DFT results

lead titanate [P4_122] by DFT (PBE) → mean atomic volume 12.9 Å3/atom; vs lab value: PbTiO3 (P4mm): volume 12.68 Å³/atom (298 K, diffraction)
Nb6Mn16Si7 [Fm-3m] by DFT (r2SCAN) → mean atomic volume 13.3 Å3/atom
Bi25O24Cl27 [Pm] by r²SCAN+rVV10 → mean atomic volume 19.6 Å3/atom
Li3La3Ir2O12 [P1] by DFT (r2SCAN) → mean atomic volume 12.0 Å3/atom
Sr2NiSbO6 [R-3] by DFT (r2SCAN) → mean atomic volume 12.0 Å3/atom
osmium ditelluride [Pnnm] by DFT (r2SCAN) → mean atomic volume 23.2 Å3/atom; vs lab value: OsTe2 (Pa-3): volume 21.81 Å³/atom (diffraction)
YRuAl3 [Pm-3m] by DFT (r2SCAN) → mean atomic volume 17.6 Å3/atom
iron(II) fluoride [Pbcn] by r²SCAN+U → mean atomic volume 12.2 Å3/atom; vs lab value: FeF2 (P42/mnm): volume 12.16 Å³/atom (diffraction)
FeVMoO7 [P63] by r²SCAN+U → mean atomic volume 17.4 Å3/atom; vs lab value: FeVMoO7 (P-1): volume 14.30 Å³/atom (153 K, diffraction)
lithium magnesium borate [C2/c] by DFT (r2SCAN) → mean atomic volume 9.4 Å3/atom
GdMgAu2 [P4/mmm] by DFT (PBE) → mean atomic volume 21.6 Å3/atom
TiTa2Os4IrB2 [P4/mbm] by DFT (PBE) → mean atomic volume 13.4 Å3/atom
IrSbS [Pca21] by vdW-DF3-opt2 → mean atomic volume 18.7 Å3/atom; vs lab value: volume 18.23 Å³/atom (diffraction)
Li4NdPt4 [I4/m] by DFT (r2SCAN) → mean atomic volume 15.6 Å3/atom
Y3CI3 [C2/m] by DFT (r2SCAN) → mean atomic volume 31.1 Å3/atom
Tl2HfF6 [P-3m1] by r²SCAN+rVV10 → mean atomic volume 16.6 Å3/atom